Simulation summary

cobalt platinum oxide (CoPt3O6) [Cmmm], temperature: 300, mass of: Co, mass: 118.0 by Boltzmann equation in r²SCAN+U, with Co's mass set to 118 (remark: without scattering by spins) → b-axis κL at 300 K (r2SCAN+U, phonon BTE, one element's mass altered) 20.00 W/mK, c-axis lattice thermal conductivity at 300 K from the Boltzmann transport equation in r2SCAN+U with the atomic mass of one element modified 34.25 W/mK
KNdMnWO6 [P21] by r²SCAN+U → K0 125 GPa
ordered CaHg0.5Zn0.5S2 [I-4] by r2SCAN meta-GGA → total magnetic moment per atom 0.00 μB per atom
indium tin telluride (In4SnTe7) [Pc] by G0W0 with spin-orbit coupling → calculated bandgap energy 1.86 eV
holmium indium telluride (Ho2InTe) [Cmcm] by r²SCAN+rVV10 → V/N 27.5 Å³ per atom
In2AlAs3 [I-4m2] by r²SCAN+rVV10 with independent particles and HSE06's gap, at long wavelengths → long-wavelength birefringence in the independent-particle approximation 0.004, n(0) (IPA) 3.17
Sc3Mg2Pd3 [P4mm] by r2SCAN meta-GGA → density 5.59 g/cm^3, energy relative to the most stable decomposition products 39 meV per atom, cohesive energy per atom 4.13 eV per atom, total DOS at the Fermi energy 0.49 per eV per atom
Ca6FNSn2 [Fm-3m] by derived from AMSET without the carriers' screening of phonons (r²SCAN's bands fitted to HSE06's, with spin-orbit coupling), and from the phonons' Boltzmann equation (r²SCAN) → peak p-type ZT at 600 K with the lattice thermal conductivity scaled from 300 K 0.398
holmium platinum germanide (Ho3Pt7Ge4) [C2/m] by r2SCAN meta-GGA (remark: 4f levels left out) → calculated bandgap energy 0.00 eV
AgCu2PSe4 (101) [I-42m] by r2SCAN meta-GGA → surface energy γ 0.31 J m⁻²
ordered Mg0.5Hg0.25Zn0.25S [I-42m] by G0W0 from r²SCAN → calculated minimum direct gap minus fundamental gap from G0W0, excluding exciton binding 0.00 eV
Ca2GaN4P [Pmn21] by r2SCAN meta-GGA → ΔEf -0.95 eV per atom
half-Heusler MnPtSn [F-43m] by r2SCAN meta-GGA → density 10.25 g/cm^3, energy relative to the most stable decomposition products -17 meV per atom, cohesive energy per atom 4.61 eV per atom, total DOS at the Fermi energy 0.56 per eV per atom
titanium silicide (Ti2Si) [I4/mcm], (001) surface plane by r2SCAN meta-GGA → surface energy γ 2.41 J m⁻²
scandium nickel silicide (Sc12Ni6Si) [Im-3], (211) surface plane by r2SCAN meta-GGA → surface energy γ 1.43 J m⁻²
CrSe2 [P-3m1] by r²SCAN+rVV10 → ΔEf -0.65 eV per atom
intermetallic YCoNi [Imma] by r2SCAN meta-GGA → V/N 15.3 Å³ per atom
orthorhombic potassium niobium oxide by r2SCAN meta-GGA → ΔEf -2.78 eV per atom [measured: formation enthalpy = -1336 kJ/mol (orthorhombic perovskite, powder, 298 K, oxide melt solution calorimetry with thermochemical cycle)]
BNb2S MAX phase by G0W0 from r²SCAN → hot-electron lifetime at 2 eV (G0W0) 7.4 fs, G₀W₀ IMFP for 2 eV electrons 2.94 nm, G₀W₀ IMFP for 5 eV electrons 0.8 nm, G0W0 hole lifetime at 2 eV 11.0 fs, inelastic scattering length of holes at 2 eV in the G0W0 approximation 4.9 nm
Ga3AlN4 [Pm] by HSE06 hybrid DFT → calculated Eg^dir 3.73 eV, density 5.45 g/cm^3, energy relative to the most stable decomposition products 4 meV per atom [measured: Ga3AlN4 (alloy, P63mc): band gap = 3.95 eV (film, 106 nm, 300 K, spectroscopic ellipsometry)]
Th2S3-type titanium sesquioxide by r2SCAN meta-GGA → κL along a at 300 K (BTE, r2SCAN) 15.92 W/mK, b-axis lattice thermal conductivity at 300 K from the Boltzmann transport equation with r2SCAN 26.09 W/mK, phonon thermal conductivity along the c axis at 300 K from r2SCAN Boltzmann transport calculations 14.12 W/mK, phonon MFP at 50% of cumulative κL at 300 K from the Boltzmann transport equation with r2SCAN 34.4 nm, average LTC at 300 K excluding isotope scattering, from r2SCAN Boltzmann transport calculations 19.31 W/mK, four-phonon scattering fraction for heat-carrying modes at 300 K from the Boltzmann transport equation with r2SCAN 1.8 % [measured: Ti2O3 (corundum type, R-3c): thermal conductivity = 4.4 W/(m K) (298 K, lattice part)]
scandium beryllium silicide (Sc3Be2Si4) [C2/m] by r2SCAN meta-GGA → modulus of rigidity (G) 86 GPa, Young's modulus (Y) 203 GPa
Ag2InGaS4 [I-4] by HSE06 hybrid DFT → calculated Eg^dir 1.85 eV, density 4.71 g/cm^3, energy relative to the most stable decomposition products 0 meV per atom
In4Se3 [Pnnm] by AMSET without the carriers' screening of phonons (r²SCAN's bands fitted to HSE06's, with spin-orbit coupling) → AMSET electron drift mobility at T = 600 K 111 cm²/Vs, maximum n-type power factor at 600 K (AMSET) 8.9 μW/(cm K²), AMSET thermopower at n = 10¹⁹ cm⁻³ and T = 600 K -195 uV/K, peak dimensionless figure of merit for electron carriers at 600 K with an assumed phonon thermal conductivity κph 0.31, μe (AMSET, 600 K, second-best axis) 105 cm²/Vs, electron POP scattering rate at 600 K (undoped crystal) 89.5 per ps